formula  symmetry  case  theory  remark  result  experiment
CaHfSi2  Amm2  -  MACE-MPA-0 (machine-learned potential)  -  mean atomic volume 19.3 Å³ per atom  -
RbMg4ScAs4  P2/m  neutral Mg vacancy (7-fold site), 30-atom cell  DFT-PBE  doubtful  net μ_spin per cell 0.455 μ_B; maximum spin magnetic moment on a single atom 0.172 μ_B  -
Ta2WSi6  C222  (0 0 1) surface, 6.5 Å film  DFT-PBEsol  -  near-Fermi-level density of states (DOS, window half-width ≈ 0.2 eV) 0.782 states/eV per atom  -
YSc5N6  P2/m  point defect In_Sc (site 1 of 3), 1 in 10  PET-MAD-S 1.6 (machine-learned potential)  -  substitution energy 4.61 eV  -
ordered MnS0.5Te0.5  R3m  (11-20) surface, 4.2 Å film  DFT-PBEsol  -  EA 4.47 eV  -
In2GaN3  I-4m2  (100) surface, 6.9 Å film  HSEsol  -  VBM depth below vacuum 6.08 eV  -
MnNiTe2  R-3m  -  AM05  doubtful: it includes the strain energy of another functional's geometry  formation energy per atom 0.17 eV atom⁻¹  -
InGa7As8  P1  neutral Ga vacancy (site 3 of 7), 32-atom cell  DFT-PBEsol  doubtful  net μ_spin per cell 0.307 μ_B; maximum spin magnetic moment on a single atom 0.051 μ_B  -
tetragonal hafnia  -  -  HSE06@PBE  -  theoretical Eg^dir 6.588 eV  HfO2 (monoclinic, P21/c): smallest direct gap = 5.61 eV (powder, 300 K, diffuse reflectance)
B2PSb  P3m1  -  WC  -  theoretical band gap 0.29 eV  -
ordered Mo0.5W0.5O3  P4mm  neutral point defect V_O (next to 1 W), 32-atom cell, from the pure elements  DFT-PBEsol  -  E_f 3.36 eV  -
quartz-type germania  -  (0001) surface, 5.8 Å film  PBE0@PBE  -  EA 5.44 eV  -
ordered In0.25Al0.75P  I-42m  neutral point defect V_Al (site 2 of 2), 32-atom cell  DFT-PBEsol  -  mean outward displacement of first-shell atoms from the defect site -0.192 Å; largest displacement magnitude among host-lattice atoms 0.194 Å  -
B4N3P  Cm  (0 1 0) surface, 4.1 Å film  DFT-PBEsol  -  ⟨dNN⟩ 1.541 Å; slab thickness between the outermost nuclei 3.589 Å; separation of the closest pair of atoms 1.429 Å  -
Si3Ge  Imm2  (010) surface, 19.3 Å film, hydrogen-capped  HSE06@PBE  -  EA 3.68 eV  -
TaSnS4  P2/m  free-standing 2D crystal, 1 layer  optB88-vdW  -  near-Fermi-level density of states (DOS, window half-width ≈ 0.2 eV) 0.412 states/eV per atom  -
Si11C  Cm  neutral point defect V_Si (site 2 of 11), 36-atom cell  DFT (r2SCAN)  -  near-Fermi-level density of states (DOS, window half-width ≈ 0.4 eV) 0.115 states/eV per atom  -
Co3PdGeSi3  R3  Pb substituting for Ge, 1 in 4  AM05  -  near-Fermi-level density of states (DOS, window half-width ≈ 0.4 eV) 0.382 states/eV per atom  -
δ-WN  P-6m2  (11-20) surface, 7.1 Å film  PET-OMAD-S (machine-learned potential)  -  surface energy σ 1.93 J m-2  -
B4P3N  P63mc  -  SevenNet-l3i5 (machine-learned potential)  -  mean atomic volume 10.3 Å³ per atom  -
marcasite iron ditelluride  Pnnm  -  DFT (LDA)  -  near-Fermi-level density of states (DOS, window half-width ≈ 0.4 eV) 0.481 states/eV per atom  -
AuPdZn2  Fm-3m  (1 1 0) surface, 8.8 Å film  DFT (r2SCAN)  doubtful  near-Fermi-level density of states (DOS, window half-width ≈ 0.2 eV) 0.337 states/eV per atom  -
anti-CdCl2-type caesium oxide  -  (11-20) surface, 6.2 Å film  DFT (LDA)  doubtful: it includes the strain energy of another functional's geometry  surface energy σ 0.29 J m-2  -
alpha-scandium  -  -  DFT (LDA)  -  theoretical band gap 0.00 eV  band gap = 0 eV (a metal, no gap)
Nb2CAs MAX phase  -  point defect P_As, 1 in 8  DFT-PBEsol  -  near-Fermi-level density of states (DOS, window half-width ≈ 0.4 eV) 0.354 states/eV per atom  -
Cs2MnH6  Fm-3m  -  DFT-PBE  -  bulk modulus B0 11 GPa  -
ordered CdS0.6Se0.4  R3m  -  DFT-PBE  doubtful: it includes the strain energy of another functional's geometry  formation energy per atom -0.64 eV atom⁻¹  -
ditantalum silicide  Ibam  under -1% of biaxial strain in the (100) plane  DFT (LDA)  -  near-Fermi-level density of states (DOS, window half-width ≈ 0.4 eV) 0.585 states/eV per atom  -
Ga2Al3P2As3  Cm  (0 1 0) surface, 4.0 Å film  HSE06@PBE  -  VBM depth below vacuum 6.05 eV  -
Ca2Mg3In  R-3m  point defect Sn_Mg, 1 in 12  WC  doubtful: it includes the strain energy of another functional's geometry  substitution energy -1.01 eV  -
L12 PtNi3  Pm-3m  (1 1 1) surface, 10.6 Å film  PW91  -  near-EF spin polarization -75.34 %; maximum spin magnetic moment on a single atom 0.777 μ_B  -
rock-salt LiCl  Fm-3m  Pt substituting for Li, 1 in 16  DFT-PBEsol  -  substitution energy 5.75 eV  -